DFT-PBEsol predicts that SrCd$_2$S$_3$ (#65) has a density of states within about 0.2 eV of the Fermi level of 0.150 states/eV per atom.
DFT-PBEsol predicts that a sheet of Fe2PCl (+1% uniaxial strain along a shortest lattice vector) (remark: doubtful: the cells may differ in a second way, such as a distortion that only some of them made, so their differences needn't come from the stated change) has a density of states within about 0.2 eV of the Fermi level of 0.673 states/eV per atom, a spin polarisation near the Fermi level of -3.42 %, a largest spin moment on one atom of 2.156 μB, an energy relative to the unstrained cell of -2.564 meV/atom and a uniaxial stress, positive in tension of -1.528 N/m.
DFT (LDA) gives BaPd$_5$ (#191) (strained +6.75% in shear between [11-20] and [1-100]) a density of states within about 0.2 eV of the Fermi level of 0.878 states/eV per atom, an energy relative to the unstrained cell of 10.61 meV/atom and a shear stress of 2.821 GPa.
WC predicts that TaRuCuCo (Pmmm) (at 7.5 GPa) has a density of states within about 0.2 eV of the Fermi level of 0.790 states/eV per atom, a mean Fermi velocity of 2.521 10⁵ m/s, a spin polarisation near the Fermi level of -54.12 % and a largest spin moment on one atom of 0.537 μB.
DFT (LDA) predicts that bcc Fe (#229) has a density of states within about 0.2 eV of the Fermi level of 0.981 states/eV per atom, a mean Fermi velocity of 4.270 10⁵ m/s, a spin polarisation near the Fermi level of 35.88 %, a shear modulus (Hill average) of 118.6 GPa, a Young's modulus (Hill average) of 307.3 GPa and an elastic constant C11 of 358.8 GPa. In the lab, Fe (Im-3m) shows a shear modulus of 82 GPa (α, 293 K), a Young's modulus of 212 GPa (polycrystal, 293 K, flexural resonance) and a C11 of 230 GPa (α, single crystal, 298 K).
PBE+D3(BJ) predicts that ScNbN$_2$I$_2$ (#187) has a density of states within about 0.2 eV of the Fermi level of 0.613 states/eV per atom.
DFT-PBEsol gives SbAlP$_2$ (#160) (remark: doubtful) a density of states within about 0.2 eV of the Fermi level of 0.153 states/eV per atom.
DFT-PBEsol predicts that W$_2$CrAlN$_2$ (#99) (-1.5% (001) biaxial strain) has a density of states within about 0.2 eV of the Fermi level of 0.555 states/eV per atom, an energy relative to the unstrained cell of 6.153 meV/atom and a mean in-plane stress, positive in tension of -5.646 GPa.